Simulation summary

magnesium arsenate (space group No. 64), (111) face by r²SCAN+U → surface formation energy 1.22 J m-2
CaPt2Zn2 (space group No. 139) by r²SCAN+rVV10 → ρ_calc 10.29 g/cm3, decomposition energy ΔEd (compound minus competing phases) 44 meV/atom, atomization energy per atom 4.30 eV atom⁻¹, density of states at the Fermi level 0.30 per eV per atom
cubic perovskite strontium germanate by DD-RSH-CAM → calculated DD-RSH-CAM band gap 3.23 eV [experimental value: band gap 2.7 eV (cubic perovskite)]
Zn8MnAl15O32 (space group No. 12) by r²SCANh → cell volume per atom 9.4 Å³ per atom